Calculated properties

Q: What does HSE06+D3 give for carbon diselenide [R-3m]?
A: The average volume per atom is 34.5 Å³/atom.

Task: estimate the HSE result for Cu7Cd [Fm-3m].
Answer: average volume per atom 13.1 Å³/atom

Q: What does MACE-MPA-0 (machine-learned potential) give for Pb5SnSTeSe4 [Cm]?
A: The average volume per atom is 30.4 Å³/atom.

Task: estimate the PET-OMat-S (machine-learned potential) result for ZrCo6Ge4Si2 [P-6m2].
Answer: average volume per atom 12.8 Å³/atom

Task: estimate the HSE03 result for Au8In3Sn [R3m].
Answer: average volume per atom 20.6 Å³/atom

Q: What does r²SCAN give for Mg2CdSnSe4 [Fmmm]?
A: The average volume per atom is 23.0 Å³/atom.

Task: estimate the GGA-PBEsol result for ZnGaNO [Pca2_1] (-1.5% uniaxial deformation along [100]).
Answer: average volume per atom 11.5 Å³/atom

Task: estimate the GGA-PBEsol result for SrAg2S2 [I4/mmm].
Answer: average volume per atom 20.5 Å³/atom

Q: What does r²SCAN give for Ta4Os2NiPdSn4 [I-4]?
A: The average volume per atom is 19.4 Å³/atom.

Q: What does EAM (force field) give for NiAg3Cu4 [Pmm2]?
A: The average volume per atom is 14.2 Å³/atom.

Task: estimate the rev-vdW-DF2 result for Ta2Te3 [C2/m] (-1.5% uniaxial deformation along [010]).
Answer: average volume per atom 26.2 Å³/atom
Experimentally, unstrained Ta2Te3 (C2/m) has a volume of 25.83 Å³/atom (diffraction).

Task: estimate the r²SCAN result for Cu8Ga [I4/mmm].
Answer: average volume per atom 11.8 Å³/atom

Task: estimate the r²SCAN result for Zr2NiAu [Pmc2_1].
Answer: average volume per atom 18.6 Å³/atom

Q: What does HSE give for Ca2GeS4 [P2_1/m] (+1.2% uniaxial deformation along [001])?
A: The average volume per atom is 23.3 Å³/atom.

Task: estimate the PET-OMAD-S (machine-learned potential) result for LuPt7 [Fm-3m].
Answer: average volume per atom 15.7 Å³/atom

Task: estimate the GGA-PBEsol result for IrCo2Ni8 [C2/m] (-2% uniaxial deformation along [010]).
Answer: average volume per atom 10.7 Å³/atom